Simulation summary

1. GeYSbS4 (space group No. 119), 2 GPa: PBEsol volume 21.8 Å³/atom
2. BaSrHfTiO6 (space group No. 216): SCAN volume 13.1 Å³/atom
3. aluminum indium oxide (AlInO3) (space group No. 161), 15 GPa: PBE lattice constant a 5.103 Å, lattice constant c 12.95 Å, density 6.474 g/cm³, mean distance to the nearest neighbour 1.909 Å, shortest distance from O to its first shell of neighbours 1.866 Å, longest distance from O to its first shell of neighbours 2.311 Å
4. WReS2Se2 (space group No. 164): rSCAN density of states within about 0.4 eV of the Fermi level 0.424 states/eV per atom
5. GeSi3O8 (space group Immm), -4.5% uniaxial strain along [010], other dimensions held: PBEsol uniaxial stress, positive in tension -32.43 GPa
6. SiC (space group P63mc), -0.8% biaxial strain in the (0001) plane: PBE volume 10.3 Å³/atom [experiment: unstrained SiC (R3m): volume = 10.33 Å³/atom (diffraction)]
7. indium gallium aluminum nitride (In2Ga3AlN6) (space group No. 156): PBE0 computed smallest direct gap 2.234 eV
8. Zn2SnSiO6 (space group R3), +2.4% biaxial strain in the (0001) plane: r2SCAN strain normal to the (0001) plane -1.474 %
9. strontium ruthenium niobium oxide (Sr2RuNbO6) (space group No. 87), (001) biaxial strain, ε = -1.5%: PBEsol+D3(BJ)-ATM volume 11.9 Å³/atom
10. alpha-germanium telluride: PBE elastic constant C33 36.66 GPa, elastic constant C44 26.03 GPa, Poisson's ratio (Hill average) 0.206, longitudinal speed of sound in a polycrystal 3.313 km/s, transverse speed of sound in a polycrystal 2.017 km/s, elastic Debye temperature 218.1 K [experiment: Poisson's ratio = 0.27 (resonant ultrasound spectroscopy at room temperature), longitudinal speed of sound = 2.98 km/s (polycrystal, 300 K, resonant ultrasound), transverse speed of sound = 1.959 km/s (rhombohedral, ceramic, 300 K, ultrasonic flaw detector), Debye temperature = 166 K (calorimetric, low-temperature limit)]
11. antiperovskite Mn3PdN (space group Pm-3m), spins ferromagnetic: HSE06 computed band gap 0.00 eV
12. theta-tantalum nitride (space group No. 187), (0001) biaxial strain, ε = +1.2%: MACE-MPA-0 (machine-learned potential) volume 11.0 Å³/atom [experiment: unstrained TaN (P-6m2): volume = 10.78 Å³/atom (diffraction)]
13. double perovskite Ca2TiSiO6, (001) biaxial strain, ε = +3%: PBE electron effective mass 1.06 m_e
14. HfSi5C3Ge3 (space group No. 156): PBE volume 15.3 Å³/atom
15. Sr-Co-Al compound Sr3Co4Al4 (space group No. 217): PBE formation energy -0.15 eV/atom
16. cubic strontium titanate (space group No. 221): LDA mean electronic relative permittivity 6.391 [experiment: electronic permittivity = 6.2 (from n squared)]
17. Ge3Si5 (space group Pm): PBEsol computed band gap 0.45 eV
18. GeSi2N4 (space group No. 11), constrained to the SnSi2N4 lattice: r2SCAN mean distance to the nearest neighbour 1.805 Å, mean distance from the Ge site to its 4 nearest neighbours 1.899 Å
19. thorium germanate (space group No. 141): r2SCAN lattice constant a 7.259 Å, lattice constant c 6.555 Å, density 7.090 g/cm³, mean distance to the nearest neighbour 1.857 Å, shortest distance from O to its first shell of neighbours 1.757 Å, longest distance from O to its first shell of neighbours 1.757 Å [experiment: a = 7.231 Å (zircon (β), thermally prepared), density = 7.08 g/cm³ (zircon (β), directly measured density)]
20. barium strontium titanium oxide (Ba2SrTi3O9) (space group No. 99), (001) biaxial strain, ε = -2.4%: rigid-ion Morse (force field) (remark: doubtful) volume 12.3 Å³/atom
21. Be-Mn-Au-Hg compound Be3MnAu3Hg (space group No. 146), (0001) biaxial strain, ε = +1.5%: PET-OMat-S (machine-learned potential) energy relative to the unstrained cell 3.297 meV/atom, mean in-plane stress, positive in tension 2.340 GPa
22. Pb2MnO3F (space group P4/nmm): PBE+U largest spin moment on one atom 3.890 μB
23. boron nitride (space group No. 216), under biaxial strain of +2% in the (001) plane, other dimensions fixed: PBE energy relative to the unstrained cell 13.24 meV/atom, mean in-plane stress, positive in tension 17.55 GPa
24. gamma-titanium aluminide (space group No. 123), 6 GPa: PBE volume 15.4 Å³/atom
25. palladium selenide (Pd4Se) (space group No. 114), (001) biaxial strain, ε = -0.5%: r2SCAN density of states within about 0.2 eV of the Fermi level 0.459 states/eV per atom, energy relative to the unstrained cell 0.372 meV/atom, mean in-plane stress, positive in tension -0.692 GPa
26. TiSi2O6 (space group No. 21), (100) biaxial strain, ε = -1.5%: RPBE+U hole mass (harmonic mean over directions) 2.198 m_e
27. zinc-blende ZnS (space group No. 216): PBE density 4.004 g/cm³, mean distance to the nearest neighbour 2.359 Å, lattice constant a 5.447 Å, mean distance from the Zn site to its 4 nearest neighbours 2.359 Å [experiment: density = 4.1 g/cm³ (zinc blende, average for mineral), a = 5.4 Å (sphalerite)]
28. GeSb2STe3, sheet, +3% uniaxial strain in its plane, at right angles to a shortest lattice vector: r2SCAN energy relative to the unstrained cell 3.143 meV/atom, uniaxial stress, positive in tension 1.653 N/m
29. Sn2HfTiO6 (space group Amm2): PBEsol electron effective mass 0.96 m_e
30. gallium aluminum phosphide (GaAlP2) (space group No. 115): PET-OMAD-S (machine-learned potential) elastic constant C44 56.55 GPa, Poisson's ratio (Hill average) 0.271, Vickers hardness (empirical estimate) 6.574 GPa, longitudinal speed of sound in a polycrystal 6.533 km/s, transverse speed of sound in a polycrystal 3.662 km/s, elastic Debye temperature 444.9 K
31. tungsten phosphide (space group No. 187): MACE-MPA-0 (machine-learned potential) lowest optical phonon at the zone centre (negative if imaginary) 290.2 cm⁻¹
32. tantalum tungsten selenide (TaWSe4) (space group No. 164): r2SCAN+rVV10 density of states within about 0.4 eV of the Fermi level 0.338 states/eV per atom